Simulation summary

With DFT (r2SCAN), we obtain for Hf₆PbPt [Pm3̄] a shear modulus μ of 58 GPa and an elastic modulus of 152 GPa. Calculations on 2H-copper(I) ferrite [P6₃/mmc] (gap: HSE06, wavelength: 589, thickness: 30) with an independent-particle absorption spectrum (r2SCAN+U, shifted to HSE06's gap) yield a computed optical absorption edge minus bandgap of 0.15 eV, a refractive index at 589 nm of 3.60 and a birefringence at a wavelength of 589 nm of 0.364. With DFT (r2SCAN), we obtain for VH₂ (vanadium dihydride) [I4/mmm] a ΔHf of -0.29 eV atom⁻¹. Calculations on CaCdSb₂Sr [Cmc2₁] (temperature: 300) with Boltzmann equation in PET-MAD, on a structure that the potential relaxed and DFT didn't yield a Tr(κL)/3 at 300 K (BTE, ML interatomic potential) of 0.96 W/mK, a MLIP-BTE lattice thermal conductivity κL in the best-conducting direction at 300 K of 1.28 W/mK, a MLIP-BTE phonon thermal conductivity at 300 K, minimised over all directions of 0.75 W/mK, a κL,max/κL,min at 300 K (MLIP, BTE) of 1.71, an average isotopically pure lattice thermal conductivity at 300 K (BTE, machine-learning potential) of 0.96 W/mK and an average phonon linewidth-to-frequency ratio at 300 K from the Boltzmann transport equation with a machine-learned interatomic potential of 3.14 %. With DFT (r2SCAN), we obtain for the (111) surface of TiAl5 [P2/m] a γ_surf of 0.98 J/m^2. With r2SCAN+rVV10, we obtain for the (20-21) surface of TiTa2 [P-3m1] a γ_surf of 2.60 J/m^2. Calculations on AlN₈Ta₇ [Fm3̄m] with DFT (r2SCAN) yield a bulk modulus of 338 GPa. Calculations on Al₃Ta₃Ti [P6̄m2] with DFT (r2SCAN) yield an average volume per atom of 16.5 Å³ per atom. Calculations on AcN (actinium mononitride) [R3m] with optB86b-vdW yield an average volume per atom of 21.0 Å³ per atom. Calculations on AlGeNi [F4̄3m] with DFT (r2SCAN) yield a hardening of the highest Raman-active phonon for 1% linear compression of 17.2 cm^-1. Calculations on PrRbS₃Zn [Pnma] with r2SCAN+rVV10 yield a shear modulus μ of 29 GPa and an elastic modulus of 73 GPa. With DFT (r2SCAN), we obtain for HgSe₃Si [C222₁] an average volume per atom of 27.8 Å³ per atom. Calculations on AgAl₂CuTe₄ [I4̄] with r2SCAN+rVV10 yield a r2SCAN Boltzmann-transport lattice thermal conductivity κl along the best-conducting direction at 300 K of 4.18 W/mK. Calculations on AsP₅Ru₆Ti₆ [P6̄2m] with r2SCAN+rVV10 yield a ΔHf of -1.05 eV atom⁻¹. Calculations on SrLuNiH5 [P21/m] with DFT (r2SCAN) yield a ΔHf of -0.56 eV atom⁻¹. Calculations on calcite-type scandium orthoborate with r2SCAN+rVV10 yield a calculated density of 3.47 g/cm3, a decomposition energy (negative if stable) of -8 meV atom⁻¹ and a cohesive energy of the solid of 7.13 eV atom⁻¹. In experiments on it, the density is 3.47 g/cm³ (calcite, X-ray). Calculations on ScSb [F-43m] with HSE06+D3 yield a computed energy band gap of 2.05 eV. Calculations on AlCrP [I4mm] with r2SCAN+rVV10 yield a calculated density of 5.03 g/cm3, a decomposition energy (negative if stable) of 179 meV atom⁻¹ and a cohesive energy of the solid of 4.01 eV atom⁻¹. Calculations on Bi₂La₃Se₄Sr₃ [P3̄m1] with rev-vdW-DF2 yield a magnetic moment of 0.00 μB per atom. With DFT (r2SCAN), we obtain for Al₂OY₆ [Fm3̄m] a magnetic moment of 0.00 μB per atom. With DFT (r2SCAN), we obtain for Na₃BO₃ (trisodium borate) [P6₃/m] a magnetic moment of 0.00 μB per atom. Calculations on AgBiS₂ (silver bismuth disulfide) [C2/c] with DFT (r2SCAN) yield an average volume per atom of 23.6 Å³ per atom. Measurements on AgBiS2 (P-3m1) find a volume of 22.79 Å³/atom (diffraction). With DFT (r2SCAN), we obtain for AlKZn₁₂ [Fm3̄c] a magnetic moment of 0.00 μB per atom. With Boltzmann equation in r2SCAN+rVV10, we obtain for Be₇Cd₂Te₁₀Zn [P1] a fraction of the phonon thermal conductivity carried by interband tunneling at 300 K (r2SCAN BTE) of 1.36 %, a lattice thermal conductivity anisotropy κ_max/κ_min at 300 K (dispersion-corrected r2SCAN) of 1, a lattice thermal conductivity along the least conductive direction at 300 K (dispersion-corrected r2SCAN) of 8.41 W/mK, a mean fractional phonon linewidth ⟨Γ/ω⟩ at T = 300 K from vdW-corrected r²SCAN of 0.7 % and an isotropic average of the lattice thermal conductivity tensor at 300 K (Boltzmann transport, r2SCAN meta-GGA) of 8.57 W/mK. Calculations on the (100) surface of hauerite (MnS2) [Pa-3] with DFT (r2SCAN) yield an IP of 5.20 eV. With hybrid DFT (HSE06), we obtain for Ir2Te3 [Pbcn] a computed energy band gap of 0.00 eV. Calculations on O₁₂Ra₄SnTi₂Zr [R3m] with hybrid DFT (HSE06) yield a magnetic moment of 0.00 μB per atom. Calculations on N₂WZr₂ [P4/nmm] (spin-orbit: if heavy) with Ziman's formula (on r2SCAN's electron-phonon coupling, with PBEsol's spin-orbit correction) yield a phonon-limited TCR at 300 K (r2SCAN, including any SOC correction) of 0.429 % per K. Calculations on PF₃ (trifluorophosphine) [R3m] with r2SCAN+rVV10 yield an average volume per atom of 16.8 Å³ per atom. Calculations on Ag₂AlO₂ [P3̄m1] with DFT (r2SCAN) yield a calculated density of 7.44 g/cm3, a decomposition energy (negative if stable) of 33 meV atom⁻¹, a cohesive energy of the solid of 4.72 eV atom⁻¹ and a DOS(EF) of 0.09 per eV per atom. With DFT (r2SCAN), we obtain for Ga₃GeLi₃ [P4̄m2] a root mean square Fermi velocity of 5.91 10⁵ m/s, a plasma energy along the a direction of 1.73 eV, a plasma energy along the b direction of 1.73 eV and a c-axis plasma energy ħω_p of 1.74 eV. With DFT (r2SCAN), we obtain for HfO₈W₃ [P3m1] a calculated density of 10.29 g/cm3, a decomposition energy (negative if stable) of 30 meV atom⁻¹ and a cohesive energy of the solid of 6.91 eV atom⁻¹.